Simulation summary

C24H36N2O6S2 [#2]; DFT-HSE06; calculated band gap: 2.94 eV
monoclinic FeAsO4; DFT-HSE06; calculated band gap: 4.11 eV
VCrPt6 [#187]; DFT-r2SCAN; calculated band gap: 0.00 eV
AgIrTe4 [#10]; DFT-HSE06; calculated band gap: 0.00 eV
CsInUTe3 [#11]; DFT-HSE06; calculated band gap: 0.00 eV
Tl3Sc(BO3)2 [#164]; DFT-r2SCAN; calculated band gap: 2.54 eV
Ni2FeSe6 [#12]; DFT-HSE06; calculated band gap: 0.00 eV
Fe3Se4 [#12]; DFT-HSE06; calculated band gap: 0.00 eV [measured: band gap = 0 eV (metallic, no gap)]
MnV2O6 [C2/m]; r²SCAN+U; calculated band gap: 1.63 eV [measured: band gap = 1.31 eV (powder, diffuse reflectance)]
beta-NiC2O4; DFT-HSE06; calculated band gap: 5.05 eV
K3ScU2Se6 [#12]; r²SCAN+rVV10; calculated band gap: 0.12 eV
RbInS2 [#140]; DFT-HSE06; calculated band gap: 3.28 eV